DFT results

TaKN2 (No. 33) by DFT (PBE) -> enthalpy of formation -0.9 eV/atom
chromium(IV) oxide (No. 60) by DFT (r2SCAN) -> enthalpy of formation -2.1 eV/atom [experimental value: CrO2 (P42/mnm): formation enthalpy -599 kJ/mol, or -2.07 eV/atom (298 K, thermochemical tables)]
ScLaSe3 (No. 62) by DFT (r2SCAN) -> enthalpy of formation -2.1 eV/atom
3R-niobium(IV) selenide by DFT (PBE) -> enthalpy of formation -0.9 eV/atom
H2TeO4 (Pc) by r2SCAN+rVV10 -> enthalpy of formation -1.0 eV/atom
LiNbO3-type InFeO3 by DFT (r2SCAN) -> enthalpy of formation -1.7 eV/atom
Mn4FeIr (P4/nmm) by DFT (r2SCAN) -> enthalpy of formation -0.2 eV/atom
strontium lutetium oxide (No. 10) by DFT (r2SCAN) -> enthalpy of formation -3.5 eV/atom
Al3V7 (No. 8) by DFT (r2SCAN) -> enthalpy of formation -0.3 eV/atom
Na2SrS2O8 (No. 166) by DFT (r2SCAN) -> enthalpy of formation -2.2 eV/atom
AlInAg2Te4 (No. 82) by r2SCAN+rVV10 -> enthalpy of formation -0.4 eV/atom
RhNiAs (No. 129) by DFT (r2SCAN) -> enthalpy of formation -0.4 eV/atom
VCrNaF6 (No. 102) by DFT (PBE) -> enthalpy of formation -2.6 eV/atom
Co3CuO6 (No. 155) by r2SCAN+U -> enthalpy of formation -1.0 eV/atom
NbCuSrBaO6 (No. 216) by DFT (r2SCAN) -> enthalpy of formation -2.5 eV/atom
VBaLiO4 (No. 173) by DFT (PBE) -> enthalpy of formation -2.7 eV/atom